## MoV2 (Fd-3m)
LDA results
atomic volume: 13.5 Å³ per atom

## ZrTiZnIn (P4mm, #99)
HSE06 results
atomic volume: 18.7 Å³ per atom

## CoAl₃ (P4/mmm, #123)
AM05 results
atomic volume: 13.8 Å³ per atom

## Zn₃Cd₂In₂S₈ (F222, #22), -3.6% isotropic strain within the (001) plane
r²SCAN+SOC results
atomic volume: 22.4 Å³ per atom

## Pd₄AuSn (C2/m, #12), -1.5% [001] uniaxial strain
r²SCAN+SOC results
atomic volume: 16.0 Å³ per atom

## rhombohedral ZnIn₂S₄
r²SCAN+D4 results
atomic volume: 22.8 Å³ per atom
expt.: volume = 22.65 Å³/atom (diffraction)

## PtAu (Pmma, #51)
r2SCAN results
atomic volume: 16.5 Å³ per atom

## SnAs (C2/m, #12)
SCAN+rVV10 results
atomic volume: 27.7 Å³ per atom